Formula & Symmetry & Case & Functional & Remark & Result & lab value \\
\hline
cubic ordered K$_2$Se$_{0.25}$S$_{0.75}$ & Pm$\bar{3}$m & - & PBE & - & electron band mass 0.35 m_e & - \\
monoclinic AsBCa & C2/m & -2.4% biaxial strain in the (001) plane & r²SCAN & - & lattice parameter a 8.170 Å; unit cell dimension b 3.522 Å; unit-cell parameter c 9.335 Å; density 3.286 g/cm³; avg. NN distance r$_{NN}$ 2.225 Å; minimum first-shell coordination distance d$_{min}$ of As 2.437 Å & - \\
ordered W$_{0.5}$Mo$_{0.5}$O$_3$ & - & 2D sheet, +3% biaxial strain in its plane & PBE & - & strain energy per atom 14.81 meV per atom; avg. in-plane σ$_{2D}$ (tension > 0) 4.169 N/m & - \\
rhombohedral CdS$_6$Sb$_2$Ti & R3 & - & PBEsol+U & - & hole conductivity effective mass (directional harmonic mean) 0.595 m_e & - \\
rhombohedral C$_3$Li$_2$Sn$_2$ & R3m & +0.8% biaxial strain in the (0001) plane & PET-OMAD-S (machine-learned potential) & - & strain energy per atom 1.157 meV per atom; average in-plane stress (tensile positive) 1.647 GPa & - \\
monoclinic BiLuSb & C2 & - & rSCAN & - & calculated band gap 0.00 eV & - \\
MgZnO2 & P-6m2 & +1.6% uniaxial strain along [0001] & PBEsol+D3(BJ) & - & strain energy per atom 1.567 meV per atom; σ (uniaxial, tension positive) 2.803 GPa & - \\
cubic GePt & F$\bar{4}$3m & - & RPBE & - & volume 22.8 A^3/atom & GePt (Pnma): volume 16.08 Å³/atom (diffraction) \\
rhombohedral FeIr$_3$Sn$_4$ & R3 & +0.8% biaxial strain in the (0001) plane & MACE-MPA-0 (machine-learned potential) & not the ground state & strain energy per atom 0.211 meV per atom; average in-plane stress (tensile positive) 0.237 GPa & - \\
orthorhombic N$_2$OSi$_2$ & Cmc2$_1$ & +1% uniaxial strain along [010] & PBE & - & lattice parameter a 8.942 Å; unit cell dimension b 5.603 Å; unit-cell parameter c 4.892 Å; density 2.715 g/cm³; avg. NN distance r$_{NN}$ 1.677 Å; minimum first-shell coordination distance d$_{min}$ of Si 1.639 Å & N2OSi2 (Cmc21): a = 8.871, b = 5.491, c = 4.85 Å (diffraction, on the paper's own axes); unstrained N2OSi2 (sinoite, Cmc21): density 2.84 g/cm³ (calculated density) \\
KCuMnF6 & P-1 & - & PBE+U & - & formation energy -2.56 eV per atom & - \\
TaAg3 & Pm-3m & -3% uniaxial strain along [111] & PBE & doubtful & strain energy per atom 5.492 meV per atom & - \\
HfCrSi & Pnma & - & PBE & - & maximum local spin moment 0.000 μ_B & - \\
orthorhombic BCGa$_2$W$_2$ & Amm2 & - & PBEsol & - & volume 12.6 A^3/atom & - \\
eta-AuSn$_4$ & Ccce & - & PBEsol & - & density of states within about 0.2 eV of the Fermi energy 0.419 states/eV per atom & - \\
orthorhombic ordered Hf$_{0.5}$Zr$_{0.5}$O$_2$ & Pmmn & +0.5% uniaxial strain along [100] & SevenNet-0 (machine-learned potential) & - & strain energy per atom 0.174 meV per atom; σ (uniaxial, tension positive) 0.966 GPa & - \\